Calculated properties

WMoS2Se2 in Pm was studied in GFN1-xTB (tight binding), where its bulk modulus B equals 54 GPa.
Within GGA-PBEsol, tetragonal FeCo4 in I4/mmm (-2% uniaxial strain along [100]) is found to have a net spin moment of 1.75 μB per atom. When unstrained Fe0.2Co0.8 (alloy) is measured, the saturation moment per atom is 1.95 μB.
tetragonal Ge2SeTe in P4/mmm (at 1 GPa) was studied in PET-MAD-S 1.6 (machine-learned potential) (remark: without LO-TO splitting), where its top zone-centre optical mode equals 90 cm^-1.
MoRe in R-3m was studied in PET-OMAD-S (machine-learned potential), where its structural energy difference relative to the Cmm2 form equals 101.2 meV per atom.
Within SCAN, tetragonal potassium tetrachloropalladate(II) in P4/mmm (-0.75% biaxial strain in the (001) plane) is found to have a mean atomic volume of 28.4 Å³/atom. In the lab, unstrained K2PdCl4 (P4/mmm) shows a volume of 28.77 Å³/atom (diffraction).
Within GGA-PBE, B3 beryllium sulfide is found to have a calculated E_g^dir of 5.611 eV.
Gd5Fe4Ni2In11 in Cmmm was studied in PBE+U, where its enthalpy of formation equals -0.24 eV atom⁻¹.
Within GGA-PBEsol, CdZnSn2O6 in R3 (-1.5% biaxial strain in the (10-10) plane) is found to have a strain energy of 4.110 meV per atom and a mean in-plane normal stress in the tension-positive convention of -3.329 GPa.
rhombohedral Hf2RuNiSi2 in R-3m (at 1.5 GPa) was studied in LDA, where its a-axis lattice constant equals 3.912 Å, its c equals 22.33 Å, its mass density equals 9.643 g/cc, its average nearest-neighbor distance equals 2.475 Å, its shortest Ni–neighbor distance in the first coordination shell equals 2.404 Å and its longest Ni bond length in the first coordination shell equals 2.547 Å.
Within LDA, NbMo2WS8 in P-6m2 (remark: doubtful: it includes the strain energy of another functional's geometry) is found to have an enthalpy of formation of -1.11 eV atom⁻¹.
ZrMoN2 in P-6m2 (+1.5% biaxial strain in the (0001) plane) was studied in GGA-PBEsol, where its mean atomic volume equals 11.1 Å³/atom.
defect chalcopyrite manganese thiogallate (spins alternating (101) planes) was studied in GGA-PBE, where its max. atomic spin moment m_s equals 4.229 Bohr magnetons.
Within GW (G0W0@LDA), zinc-blende indium phosphide is found to have a calculated E_g^dir of 1.386 eV. Experimentally, it has a band gap of 1.34 eV (cubic, 293 K).
Within GGA-PBE, HgAl2Te4 in I-4 (at 4 GPa) is found to have a hole eff. mass (directional harmonic avg.) of 0.230 m0.
monoclinic InB5N3As3 in Cm was studied in GFN1-xTB (tight binding), where its DOS within ~0.4 eV of E_F equals 0.215 states/eV per atom, its isotropic shear modulus μ (Hill approximation) equals 55.55 GPa and its VRH Young's modulus equals 145.3 GPa.
orthorhombic GeSiO4 in Cmmm (+2.4% uniaxial strain along [001]) was studied in MACE-MPA-0 (machine-learned potential), where its mean atomic volume equals 8.9 Å³/atom.